Calculated properties

Calculations on CoSn2 (I4/mcm) (+1.5% biaxial strain in the (001) plane) with PBEsol yield a density of states N(E) averaged over approximately EF ± 0.2 eV of 0.491 states/eV per atom, an energy relative to the unstrained structure of 5.925 meV/atom and a half-trace of the in-plane stress tensor (compression negative) of 3.558 GPa.
Calculations on VCu4In (P63mc) with PBE yield a unit-cell parameter a of 4.949 angstrom and a c lattice constant of 8.018 angstrom.
Calculations on PdTiSi2 (Pmn21) with PBEsol yield a volume per atom of 15.1 Å^3/atom.
With PBE, we obtain for ordered SrHf0.5Ti0.5O3 (Pmm2) (remark: doubtful) a directionally averaged hole effective mass (harmonic mean) of 1.323 m₀.
With MACE-MPA-0 (machine-learned potential), we obtain for InAuO (P4/mmm) a formation enthalpy of -0.03 eV atom⁻¹.
Calculations on YNb (Cm) with PBE yield a density of states N(E) averaged over approximately EF ± 0.2 eV of 1.346 states/eV per atom.
Calculations on NbWTe4 (P-6m2) (+1% [1-100] uniaxial strain) with rev-vdW-DF2 yield a strain averaged over the two transverse directions of -0.259 %.
With GFN1-xTB (tight binding), we obtain for B20 CoSi (P213) (-1% biaxial strain in the (001) plane) a volume per atom of 11.4 Å^3/atom.
Measurements on unstrained Si (Fd-3m) find a density of 2.33 g/cm³ (bulk). Calculations on R8 Si (R-3) (-1% isotropic strain within the (0001) plane) with PBE yield a unit-cell parameter a of 9.346 angstrom, a c lattice constant of 5.695 angstrom, a calculated density of 2.598 g/cc, a nearest-neighbor distance averaged over all atoms of 2.361 angstrom, a distance from silicon to the closest atom in its first coordination shell of 2.361 angstrom and a maximum first-shell Si–neighbour separation r_max of 2.420 angstrom.
With LDA, we obtain for MgSnN2 (P3m1) a frequency of the lowest Γ-point optical mode (negative values denote imaginary frequencies) of 123.9 cm⁻¹.
Experiment gives unstrained NiSi (Pnma) a band gap of 0 eV (a metal, no gap). With PBEsol, we obtain for MnP-type NiSi (Pnma) (-1% [001] uniaxial strain) a computed bandgap of 0.00 eV.
With PET-OMAD-S (machine-learned potential), we obtain for Be3Zn3SSe5 (P3m1) a Hill shear modulus of 37.57 GPa, a VRH Young's modulus of 95.82 GPa, a c11 of 120.8 GPa, a c12 of 48.24 GPa, a c13 of 37.29 GPa and a c33 of 153.4 GPa.